DFT results

Q: What does optPBE-vdW give for ordered RhAl1.5In1.5 [Pmc2_1]?
A: The volume is 19 Å3/atom.

Task: estimate the SevenNet-0 (machine-learned potential) result for Ga2S3 [I4_1md].
Answer: volume 26 Å3/atom
In experiments on Ga2S3 (Cc), the volume is 21.34 Å³/atom (294 K, diffraction).

Task: estimate the r²SCAN result for NiCo2Ru3WTi [I2_12_12_1].
Answer: volume 13 Å3/atom

Q: What does PET-OMAD-S (machine-learned potential) give for BaSb2P [C2/m]?
A: The volume is 31 Å3/atom.